Computed values

We ran MS2 on GaB2N2P in I-4m2 (at 9 GPa) and found that its volume is 9.4 Å³/atom.
We ran r2SCAN meta-GGA on tetragonal BeMgGe₂As₄ in I-42m and found that its volume is 22.1 Å³/atom.
When monoclinic Ac₄N₂O₂BrCl in Cm is calculated with DFT (PBEsol), the volume is 23.2 Å³/atom.
We ran DFT (PBEsol) on orthorhombic Ga₂SeS in Pmn2₁ (remark: doubtful: two programs disagree under PBEsol) and found that its volume is 23.7 Å³/atom.
We ran DFT (PBEsol) on hexagonal cesium yttrium thallium selenide (CsY₂TlSe₄) in P-6m2 (+0.5% uniaxial strain along [0001]) and found that its volume is 29.5 Å³/atom.
When orthorhombic yttrium niobium nitride (Y₃NbN₄) in Cmmm is calculated with HSE06 hybrid DFT, the volume is 13.1 Å³/atom.
We ran LAK on Si-III and found that its volume is 18.7 Å³/atom. Experiment gives it a volume of 18.26 Å³/atom (diffraction).
When Ti2GeAsTe2 in P-4m2 is calculated with HSE06+D3(BJ), the volume is 19.3 Å³/atom.
When tetragonal lithium copper bismuth sulfide (Li₂CuBiS₄) in I-42m is calculated with r²SCAN+SOC, the volume is 21.4 Å³/atom.
When hexagonal La2O3 in P-3m1 (-3% uniaxial strain along [11-20]) is calculated with MS1, the volume is 16.4 Å³/atom. In the lab, unstrained La2O3 (Ia-3) shows a volume of 18.62 Å³/atom (diffraction).
We ran DFT (PBEsol) on cubic ScPdCuSn intermetallic in F-43m and found that its volume is 16.5 Å³/atom.
When InGa3N4 in R3m is calculated with DFT (PBEsol), the volume is 12.4 Å³/atom.
When orthorhombic Ga₂Al₂PAs₃ in Fmm2 is calculated with r2SCAN meta-GGA, the volume is 22.2 Å³/atom.
We ran SevenNet-0 (machine-learned potential) on FeNiP in P-62m and found that its volume is 10.9 Å³/atom.
We ran MS0 on orthorhombic Sc₂SSe₂ in Immm (+3% biaxial strain in the (001) plane) and found that its volume is 24.7 Å³/atom.
When tetragonal PtNiCoAl₃ intermetallic in P4mm is calculated with DFT (PBEsol), the volume is 12.4 Å³/atom.
When tetragonal zinc tin sulfide (Zn₂SnS₄) in I-42m is calculated with r²SCAN+D3(BJ), the volume is 22.0 Å³/atom.
When tetragonal LaPdBi₂ intermetallic in P4/nmm is calculated with N12, the volume is 26.5 Å³/atom.
When rhombohedral In₇AsSb₆ in R3m is calculated with PET-MAD-S 1.6 (machine-learned potential), the volume is 34.0 Å³/atom.
When ScZr2PdCu2Al3 in Amm2 is calculated with WC, the volume is 16.7 Å³/atom.
When Zr3ON in R32 is calculated with r2SCAN meta-GGA, the volume is 14.4 Å³/atom.
When orthorhombic barium calcium iridium germanide (BaCaIr₂Ge₆) in Amm2 (at 12 GPa) is calculated with SG4, the volume is 18.1 Å³/atom.
We ran r²SCAN+D4 on Al3GaPAsSb2 in Amm2 and found that its volume is 25.0 Å³/atom.
When rhombohedral tantalum aluminum carbide (Ta₂AlC) in R-3m is calculated with r²SCAN+D3(BJ), the volume is 14.4 Å³/atom.
We ran BEEF-vdW on monoclinic cobalt silver telluride (CoAgTe₄) in P2/m (at 1 GPa) and found that its volume is 25.8 Å³/atom.
We ran HSEsol on monoclinic In₃Al₂Ga₂SbAs₆ in Cm and found that its volume is 25.3 Å³/atom.
When hexagonal Hf₂Ta₂Al₃ intermetallic in P6/mmm is calculated with DFT (PBEsol), the volume is 17.4 Å³/atom.
When rhombohedral GaBAs₂ in R3m (at 7.5 GPa) is calculated with r²SCAN+D3(BJ), the volume is 16.7 Å³/atom.
We ran BEEF-vdW on orthorhombic Ta₂PtPd intermetallic in Cmmm (+1% biaxial strain in the (001) plane) and found that its volume is 16.8 Å³/atom.
When monoclinic Ba₄As₂ClBr in P2/m is calculated with DFT (PBEsol), the volume is 36.2 Å³/atom.
We ran DFT (PBEsol) on hexagonal magnesium mercury oxide (Mg₅HgO₆) in P-6m2 and found that its volume is 12.4 Å³/atom.
We ran r²SCAN+rVV10 on orthorhombic Ge₃SiO₈ in Pmmm and found that its volume is 8.9 Å³/atom.